First-principles data

Calculations on InTi$_3$C$_2$ [R3m, #160] with DFT (PBEsol) yield an average volume per atom of 13 Å³ per atom.

Calculations on Mg$_2$SrGe$_2$O$_7$ [Cmcm, #63] with DFT (r2SCAN) yield an average volume per atom of 14 Å³ per atom.

Calculations on Bi$_2$TeO$_6$ [Cmce, #64] with r²SCAN+D4 yield an average volume per atom of 13 Å³ per atom.

With r²SCAN+rVV10, we obtain for KBiS2 [R-3m] an average volume per atom of 27 Å³ per atom. Experimentally, KBiS2 (R-3m) has a volume of 27.18 Å³/atom (293 K, diffraction).

Calculations on AcBiTe [P4/nmm] with r²SCAN+D4 yield an average volume per atom of 35 Å³ per atom.

Calculations on GaInMg$_2$ [Pmmm, #47] with DFT (r2SCAN) yield an average volume per atom of 21 Å³ per atom.

Calculations on Ga$_3$InLu$_2$O$_9$ [P6$_3$cm, #185] with DFT (r2SCAN) yield an average volume per atom of 12 Å³ per atom.

With DFT (r2SCAN), we obtain for Al$_2$Tc$_3$Re$_3$Th$_4$ [P-6m2, #187] an average volume per atom of 20 Å³ per atom.

Calculations on Li2HgSnSe4 [I-4] with hybrid DFT (HSE06) yield an average volume per atom of 27 Å³ per atom.

Calculations on Zr2Pt [I4/mcm] with DFT (r2SCAN) yield an average volume per atom of 20 Å³ per atom.

Calculations on NaGeI$_3$ [R3c, #161] with r²SCAN+rVV10 yield an average volume per atom of 36 Å³ per atom.

With r²SCAN+rVV10, we obtain for perovskite TaThN$_3$ an average volume per atom of 13 Å³ per atom.